Computed values

Task: estimate the PET-OMat-S (machine-learned potential) result for the (010) surface of AgCuO2 in P21/c (4.9 Å film).
Answer: surface energy γ 0.78 J m-2

Task: estimate the DFT-PBEsol result for the Ti-Nb-Zn compound TiNb$_{2}$Zn$_{6}$ in P6/mmm (remark: without LO-TO splitting).
Answer: highest Γ-point phonon frequency 277 cm^-1

Q: What does DFT (LDA) give for neutral interstitial vanadium in Mo$_{2}$VSe$_{6}$ (molybdenum vanadium selenide) in Cm (27-atom host supercell, chemical potentials taken from the elemental phases) (remark: doubtful: it includes the strain energy of another functional's geometry)?
A: The defect formation enthalpy ΔH$_{f}$ is -0.32 eV.

Task: estimate the WC result for the Sr-Pd-Au compound Sr$_{8}$Pd$_{5}$Au in I$\bar{4}$ (remark: doubtful: it includes the strain energy of another functional's geometry).
Answer: heat of formation -0.50 eV atom⁻¹

Q: What does DFT-HSE06 give for Ni substituting for Al in Ca2Zn3Ga4Al in P-4m2 (1 in 4)?
A: The DOS within ~0.4 eV of E$_{F}$ is 0.269 states/eV per atom.

Task: estimate the r2SCAN-L result for Cu$_{3}$NiO$_{4}$ (copper nickel oxide) in Fmmm (remark: doubtful: it includes the strain energy of another functional's geometry).
Answer: heat of formation -0.83 eV atom⁻¹

Q: What does DFT-PBEsol give for the (11$\bar{2}$0) face of In$_{3}$PSb$_{2}$ in P$\bar{3}$m1 (thickness t = 8.0 Å)?
A: The average nearest-neighbor distance ⟨d$_{NN}$⟩ is 2.782 Å, the slab thickness between the outermost nuclei is 6.296 Å and the shortest interatomic distance d$_{min}$ is 2.612 Å.

Task: estimate the DFT-PBEsol result for the (110) surface of MgZrNi2Bi2 in I-42d (4.4 Å film).
Answer: surface energy γ 1.18 J m-2

Task: estimate the DFT-HSE06 result for a neutral O interstitial in Sr2HfTe4 in Pbam (28-atom cell).
Answer: calculated maximum gap around the Fermi energy 1.263 eV and calculated highest occupied to lowest unoccupied eigenvalue gap 1.263 eV

Q: What does DFT-r2SCAN give for a neutral Te antisite on the S site (next to 1 Sn and 2 Te) in a sheet of SnTeS$_{4}$ (36-atom simulation cell) (remark: doubtful)?
A: The ionization energy is 6.11 eV.

Q: What does DFT-r2SCAN give for Ba$_{4}$BiI$_{5}$ (barium bismuth iodide) in Immm?
A: The volume is 49.9 Å³ per atom.

Q: What does DFT-r2SCAN give for a Nb-on-Fe substitution in Heusler Co$_{2}$FeSi (site fraction 1/8)?
A: The lattice parameter along the a axis is 5.637 Å, the average distance from the impurity site to the 8 nearest atoms is 2.506 Å and the atomic volume change ΔΩ/Ω$_{0}$ is 2.138 %.

Task: estimate the optPBE-vdW result for the (10$\bar{1}$0) face of Sc$_{2}$Zn$_{2}$O$_{5}$ (scandium zinc oxide) in P$\bar{3}$m1 (thickness t = 11.0 Å).
Answer: ionization energy 5.91 eV

Q: What does r2SCAN+SOC give for PdPtGe (palladium platinum germanide) in P6$_{3}$mc?
A: The DOS within ~0.4 eV of E$_{F}$ is 0.321 states/eV per atom.

Task: estimate the vdW-DF2 result for a (110) film of SrMgLaIn (about 14 Å thick, with Cd for the outermost In).
Answer: WF 3.32 eV

Q: What does HISS give for a (0001)-oriented film of Ir-In compound Ir$_{2}$In$_{3}$ (roughly 11 Å in thickness, outermost In sites occupied by Cd)?
A: The WF is 3.68 eV.

Q: What does PET-OMat-S (machine-learned potential) give for Ca2La2Ir8As5P3 in Imm2?
A: The heat of formation is -0.71 eV atom⁻¹.

Q: What does DFT-r2SCAN give for a neutral Si vacancy (site 3 of 3) in Co2Ni2Si3Ge5 in Cm (36-atom cell)?
A: The mean radial shift ⟨Δr⟩ of the defect's first neighbours (negative if inward) is 0.043 Å and the largest displacement magnitude among host-lattice atoms is 0.630 Å.

Task: estimate the AM05 result for ZrRu$_{2}$SiGe in I4mm (remark: doubtful: it includes the strain energy of another functional's geometry).
Answer: heat of formation -0.65 eV atom⁻¹

Task: estimate the rev-vdW-DF2 result for the (010) surface of Rb2ZrCl4Br2 in C2/m (7.2 Å film).
Answer: calculated direct gap E$_{g}$,dir 3.333 eV
In experiments on bulk Rb2ZrCl4Br2 (alloy, Fm-3m), the optical gap is 3.78 eV (optical band gap).

Task: estimate the DFT-PBEsol result for the (010) face of P$_{4}$N$_{6}$O in Pnnm (thickness t = 3.4 Å).
Answer: calculated energy band gap 0.81 eV

Q: What does HSE12 give for an As-on-P substitution in Hf$_{2}$PSe in R3m (14.3% As doping)?
A: The DOS within ~0.4 eV of E$_{F}$ is 0.430 states/eV per atom.

Q: What does r2SCAN+SOC give for a Ge-on-In substitution in La$_{3}$InO (lanthanum indium oxide) in R$\bar{3}$m (site fraction 1/7) (remark: doubtful: it includes the strain energy of another functional's geometry)?
A: The substitutional energy is 0.16 eV.

Q: What does rMS-RPBEl give for Pd$_{7}$Te (palladium telluride) in Fm$\bar{3}$m (remark: doubtful: it includes the strain energy of another functional's geometry)?
A: The heat of formation is -0.15 eV atom⁻¹.

Q: What does DFT-r2SCAN give for a neutral missing Hf atom (site 1 of 2) in Hf$_{3}$Ta$_{2}$C$_{5}$ (hafnium tantalum carbide) in C2/m (30-atom simulation cell)?
A: The DOS within ~0.4 eV of E$_{F}$ is 0.167 states/eV per atom.

Task: estimate the MACE-MPA-0 (machine-learned potential) result for the Fe-Ni compound Fe$_{2}$Ni$_{5}$ in R$\bar{3}$m.
Answer: VRH shear modulus G 80.74 GPa, Hill Young's modulus E$_{H}$ 211.8 GPa, elastic constant C$_{11}$ 314.1 GPa, elastic constant C$_{12}$ 127.2 GPa, elastic constant C$_{13}$ 107.7 GPa and elastic constant C$_{33}$ 376.4 GPa

Q: What does vdW-DF3-opt1 give for Nb$_{2}$WGe$_{2}$ (niobium tungsten germanide) in P4/mbm?
A: The DOS within ~0.4 eV of E$_{F}$ is 0.621 states/eV per atom.

Q: What does WC give for LaY$_{5}$N$_{6}$ (lanthanum yttrium nitride) in C2/m (remark: doubtful: it includes the strain energy of another functional's geometry)?
A: The heat of formation is -2.03 eV atom⁻¹.

Task: estimate the HSE06+D3(BJ) result for NbNiTe$_{5}$ (niobium nickel telluride) in Cmcm.
Answer: calculated energy band gap 0.00 eV

Task: estimate the DFT-PBEsol result for Ag$_{2}$In$_{4}$BiSbTe$_{4}$ in C222.
Answer: VRH shear modulus G 15.11 GPa, Hill Young's modulus E$_{H}$ 40.51 GPa, max. Γ phonon freq. (computed cell) 172.3 cm^-1, E$_{mix}$ (ref. AgIn$_{2}$SbTe$_{2}$ and AgIn$_{2}$BiTe$_{2}$, both I$\bar{4}$m2) 0.681 meV/atom, isotropic Poisson ratio (VRH) 0.340 and aggregate compressional wave velocity V$_{P}$ 3.187 km/s

Task: estimate the r2SCAN+D3(BJ)-ATM result for an As-on-Ge substitution (4-fold site) in Ti$_{2}$IrGe$_{2}$ (titanium iridium germanide) in C2/m (site fraction 1/12).
Answer: DOS within ~0.4 eV of E$_{F}$ 0.581 states/eV per atom

Task: estimate the DFT-PBEsol result for a neutral missing Mn atom in Ba$_{3}$Mn$_{2}$WO$_{9}$ (barium manganese tungsten oxide) in P$\bar{3}$m1 (30-atom host supercell, chemical potentials taken from the elemental phases).
Answer: defect formation enthalpy ΔH$_{f}$ 2.90 eV